DFT results

PET-OMat-S (machine-learned potential) run on YNiAl (10-10) surface in P-62m, hexagonal, film 6.0 angstroms in thickness finished: surface formation energy = 1.38 J m-2
PBE run on Ag in Fm-3m, cubic, Mg on a lattice site, 1 out of 27 finished: lattice constant a = 4.150 angstrom, average nearest-neighbor distance at the 12-coordinate dopant site = 2.925 angstrom, relative change in mean atomic volume = -0.009 %
r2SCAN run on AgCu3O2 in R-3m, rhombohedral, neutral Ag vacancy, vs. pure elements, 24 atoms/cell finished: ΔEf = 0.64 eV
MACE-MPA-0 (machine-learned potential) run on LuN in Fm-3m, (001) surface, 14.1 Å film finished: surface formation energy = 1.13 J m-2
PBE run on LaSi2NbO8 in I-4m2, tetragonal finished: static k value = 20.3
PET-OMat-S (machine-learned potential) run on SnSSe in P63mc, hexagonal, Se-site As, (0001) biaxial strain ε∥ = +0.75% (ordered-cell indexing), 1 of 8 sublattice sites (remark: doubtful: it includes the strain energy of another functional's geometry) finished: substitutional energy = 1.46 eV
PBEsol run on Zn6Se2STe3 in P31m finished: bulk modulus = 57 GPa
PBE run on Si2CGe (11-20) surface in P3m1, trigonal, film 3.5 angstroms in thickness (remark: doubtful: the gap is so narrow that the bands may be crossed or inverted) finished: computed E_gap = 0.06 eV
PBEsol run on ScGaO3 in R3c, rhombohedral, neutral Sc vacancy, 40 atoms per supercell finished: mean outward displacement of first-shell atoms from the defect site = 0.175 angstrom, maximum atomic displacement in the host lattice = 0.291 angstrom
PBE run on Al4B4Sb5As3 in P3m1, trigonal finished: computed ε(lowest unoccupied) − ε(highest occupied) = 0.000 eV
PET-OMat-S (machine-learned potential) run on NbCo2Al in P4/mmm, tetragonal finished: Voigt–Reuss–Hill shear modulus = 83.58 GPa, polycrystalline Young's modulus (Hill) = 218.0 GPa, second-order elastic constant C11 = 283.5 GPa, second-order elastic constant C12 = 130.0 GPa, second-order elastic constant C13 = 142.5 GPa, second-order elastic constant C33 = 270.9 GPa
PBE run on monoclinic HfO2 in P21/c, (010) surface, 5.2 Å film finished: computed smallest direct gap = 2.260 eV [observed: bulk HfO2 (monoclinic, P21/c): smallest direct gap 5.61 eV (powder, 300 K, diffuse reflectance)]
PBE+D3(BJ) run on RbLi6BiO6 in R-3m, rhombohedral, neutral O vacancy, 28 atoms per supercell finished: computed largest energy gap near the Fermi level = 1.165 eV, computed ε(lowest unoccupied) − ε(highest occupied) = 0.641 eV
PBEsol run on Ni3TeO6 in R3, neutral Ni vacancy (site 2 of 3), 40-atom cell finished: mean outward displacement of first-shell atoms from the defect site = 0.091 angstrom, maximum atomic displacement in the host lattice = 0.132 angstrom
rSCAN run on LiF in Fm-3m, (110) surface, 7.2 Å film finished: electron affinity χ = 0.73 eV [observed: LiF (Fm-3m): electron affinity 1 eV (nanostructure, 15 nm nanocrystalline film on Si(001), not epitaxial, (e)]
PBE+D3(BJ) run on AlBNP in R3m, rhombohedral, neutral antisite Al on the P sublattice, 28 atoms per supercell (remark: doubtful) finished: net spin magnetic moment per cell = 0.217 μB, largest local magnetic moment (spin contribution) = 0.018 μB
PBE run on SnSi9 in Cm, neutral Si vacancy (site 5 of 9), 30-atom cell, Si-rich finished: ΔEf = 3.22 eV
PBE run on InGaAlAs3 in Cm (remark: without LO-TO splitting) finished: highest-frequency Γ mode without LO–TO splitting = 337 1/cm
HSE06@PBE run on Ca3BN3 in P4/mmm, (110) surface, 12.6 Å film finished: computed E_gap = 1.73 eV
r2SCAN+D3(BJ) run on Bi4Sb4S6Te5Se in Pm, monoclinic finished: electron band mass = 0.34 m_e
HSE06 run on LaScAl2O6 in P-3m1 finished: computed E_gap = 5.07 eV
optB88-vdW run on 2H-SnS2, free-standing 2D crystal, 4-layer slab finished: computed E_gap = 1.15 eV [observed: SnS2 (P-3m1): band gap 2.27 eV (monolayer)]
r2SCAN+rVV10+SOC run on PbSnSe2Te in R3m, rhombohedral finished: computed E_gap = 0.00 eV
PBEsol run on Ti2N2ClBr, neutral Ti vacancy (site 2 of 2) in a sheet, 24-atom cell (remark: doubtful) finished: work function = 6.63 eV